First-principles data

Experimentally, Bi2SrO6 (P-31m) at ambient pressure has a volume of 15.77 Å³/atom (diffraction). We ran MS-PBEl on Bi<sub>2</sub>SrO<sub>6</sub> (P-31m, #162) (external pressure of 5 GPa) and found that its volume per atom is 15.7 Å3/atom.
We ran DFT (PBEsol) on GaTlO<sub>2</sub> (Ima2, #46) and found that its volume per atom is 15.5 Å3/atom.
In the lab, TaTe2 (C2/m) shows a volume of 26.32 Å³/atom (diffraction). We ran optB88-vdW on 2H-TaTe<sub>2</sub> and found that its volume per atom is 28.0 Å3/atom.
When Bi<sub>3</sub>In<sub>3</sub>Se<sub>7</sub>S (R3m, #160) (under biaxial strain of +0.75% in the (11-20) plane) is calculated with r2SCAN meta-GGA, the volume per atom is 30.3 Å3/atom.
When Al<sub>3</sub>Co<sub>4</sub>Ti (I4/mmm, #139) is calculated with SevenNet-l3i5 (machine-learned potential), the volume per atom is 12.0 Å3/atom.
When NaLuSe2 (R-3m) is calculated with DFT (PBEsol), the volume per atom is 24.1 Å3/atom.
We ran DFT (PBEsol) on Zr<sub>5</sub>S<sub>4</sub> (I4/m, #87) (external pressure of 5 GPa) and found that its volume per atom is 19.0 Å3/atom.
When AuAg2Sn2 (Pmma) is calculated with DFT (PBEsol), the volume per atom is 20.9 Å3/atom.
We ran PET-OMat-S (machine-learned potential) on Ga<sub>5</sub>Fe<sub>10</sub>Si (Immm, #71) (remark: doubtful: it relaxed to a cell whose proportions differ from the given one's by over 8%) and found that its volume per atom is 12.2 Å3/atom.
When Cr (Im-3m) is measured, the volume is 11.99 Å³/atom (diffraction). When Cr (Im-3m, #229) is calculated with PET-MAD-S 1.6 (machine-learned potential), the volume per atom is 11.4 Å3/atom.
When Pd<sub>3</sub>ScB (Pm-3m, #221) is calculated with HISS, the volume per atom is 14.7 Å3/atom.
We ran DFT (PBEsol) on Ga<sub>4</sub>Fe<sub>5</sub>Mn (P4/mmm, #123) and found that its volume per atom is 11.4 Å3/atom.
We ran HSE06 hybrid DFT on SnMg<sub>2</sub>O<sub>4</sub> (C2/m, #12) and found that its volume per atom is 11.7 Å3/atom.
When Bi<sub>4</sub>Se<sub>7</sub>S (Cm, #8) (under uniaxial strain of -1.6% in the [010] direction) is calculated with PET-OMAD-S+D3(BJ) (machine-learned potential), the volume per atom is 24.4 Å3/atom.
We ran DFT (PBEsol) on NbZrRuN<sub>2</sub> (R3m, #160) and found that its volume per atom is 12.2 Å3/atom.
We ran r2SCAN meta-GGA on Ir<sub>2</sub>Sb<sub>3</sub>N (P2<sub>1</sub>, #4) and found that its volume per atom is 20.9 Å3/atom.
When Zn<sub>2</sub>Cd<sub>3</sub>Se<sub>4</sub>Te (R3m, #160) is calculated with Stillinger-Weber (force field), the volume per atom is 26.6 Å3/atom.
We ran r2SCAN meta-GGA on Co<sub>3</sub>FeSc<sub>2</sub> (R-3m, #166) (remark: doubtful) and found that its volume per atom is 13.9 Å3/atom.
When BaSrAgBi (F-43m) (-2% biaxial strain in the (111) plane) is calculated with LAK, the volume per atom is 36.5 Å3/atom.
When Bi<sub>2</sub>Pb<sub>7</sub> (P-31m, #162) (under biaxial strain of -2.4% in the (0001) plane) is calculated with DFT (PBEsol), the volume per atom is 29.4 Å3/atom.
When Re<sub>4</sub>W<sub>2</sub>Nb (I4mm, #107) is calculated with SCAN+rVV10, the volume per atom is 15.2 Å3/atom.
We ran GFN1-xTB (tight binding) on InGaAl5As7 (R3m) and found that its volume per atom is 22.5 Å3/atom.
We ran rev-vdW-DF2 on CSe<sub>2</sub> (P4<sub>2</sub>/mnm, #136) (external pressure of 1.5 GPa) and found that its volume per atom is 25.6 Å3/atom.
When Co<sub>2</sub>Ti<sub>3</sub>Si<sub>3</sub> (Cmcm, #63) (under uniaxial strain of +2.4% in the [010] direction) is calculated with PET-OMat-S (machine-learned potential), the volume per atom is 13.7 Å3/atom.